{"formula": "CsCl-type CaHg", "sg": "Pm-3m", "case": "(321) surface", "xc": "r2SCAN", "work function [eV]": 3.02}
{"formula": "antiperovskite Mn₃PdN", "xc": "r2SCAN", "bulk modulus [GPa]": 135}
{"formula": "CuPt-ordered Ga₂AsP", "xc": "HSE06", "calculated band gap [eV]": 1.86, "expt.": "Ga2AsP (alloy, F-43m): band gap = 2.0 eV (300 K)"}
{"formula": "Th2Mn2Co15", "sg": "R-3m", "xc": "r2SCAN", "magnetic moment [μB/atom]": 1.58}